| formula | symmetry | system | method | remark | result | lab value |
|---|---|---|---|---|---|---|
| B3Al2N3P2 | R3m | - | DFT (r2SCAN) | doubtful: two programs disagree under PBEsol | unit-cell edge length c 45.22 Å | - |
| VSc3O6 | R3 | - | DFT (r2SCAN) | doubtful: the run may have ended in a false, metastable or unconverged electronic or spin state | average DOS within approximately ±0.4 eV of the Fermi level 0.339 states/eV per atom; spin polarization near the Fermi level 100 %; maximum phonon frequency at Γ (simulation cell) 679.5 cm-1 | - |
| Al2Pt2LaSc | P-3m1 | - | SevenNet-l3i5 (machine-learned potential) | - | V/N 20.6 Å³ per atom | - |
| Ga2InSbAs2 | Cm | - | hybrid DFT (HSE06) | - | computed band gap 0.62 eV | - |
| SrBa3 | Pmm2 | - | DFT (LDA) | - | E_form 0.01 eV/atom | - |
| H4PbNCl3 | R3 | strained +3.38% in shear between [1-100] and [0001] | DD-RSH-CAM | - | computed direct band gap 4.796 eV | - |
| Al4NbTa3 | Pm | - | DFT (r2SCAN) | - | average distance from the Ta site to its 12 nearest neighbors 2.873 Å | - |
| LuH2I | R-3m | - | MACE-MPA-0+D3(BJ) (machine-learned potential) | - | bulk elastic modulus 41 GPa | - |
| PtS | P4_2/m | - | SevenNet-l3i5 (machine-learned potential) | - | V/N 17.5 Å³ per atom | PtS (P42/mmc): volume 18.36 Å³/atom (diffraction) |
| Ga5InBSb7 | R3m | - | PET-OMAD-S (machine-learned potential) | - | bulk elastic modulus 51 GPa | - |
| Lu4O | Pm-3m | - | DFT (PBEsol) | - | average DOS within approximately ±0.2 eV of the Fermi level 1.117 states/eV per atom | - |
| RhSrBaGe | R3m | - | DFT (PBEsol) | without LO-TO splitting | highest-frequency Γ mode without LO–TO splitting 218 cm-1 | - |